Calculations on Ca2Ge3La3 in P6_3/mcm, #193 with r2SCAN meta-GGA yield a shear modulus μ of 32 GPa and an elastic modulus of 80 GPa. Calculations on Hf3Ru3SiAs2 in P-62m with r2SCAN meta-GGA yield a shear modulus μ of 94 GPa and an elastic modulus of 246 GPa. Calculations on Al15As8Bi8Os in C2, #5 with r2SCAN+rVV10 yield a shear modulus μ of 26 GPa and an elastic modulus of 69 GPa. Calculations on Nb2Mo2AlC3 in P63/mmc with DFT-LDA yield a shear modulus μ of 136 GPa and an elastic modulus of 344 GPa. Experimentally, Bi2Te3 (R-3m) has a shear modulus of 18 GPa (polycrystal, 300 K, resonant ultrasound) and a Young's modulus of 32 GPa. With r2SCAN+D4, we obtain for tellurobismuthite (Bi2Te3) a shear modulus μ of 17 GPa and an elastic modulus of 42 GPa. With r2SCAN meta-GGA, we obtain for AuRh2Sn4 in R-3m, #166 a shear modulus μ of 38 GPa and an elastic modulus of 103 GPa. Calculations on AuMn6O24P7 in P2_1/m, #11 with r2SCAN+U yield a shear modulus μ of 38 GPa and an elastic modulus of 100 GPa. Calculations on InSTl in P31m, #157 with r2SCAN+rVV10 yield a shear modulus μ of 14 GPa and an elastic modulus of 36 GPa.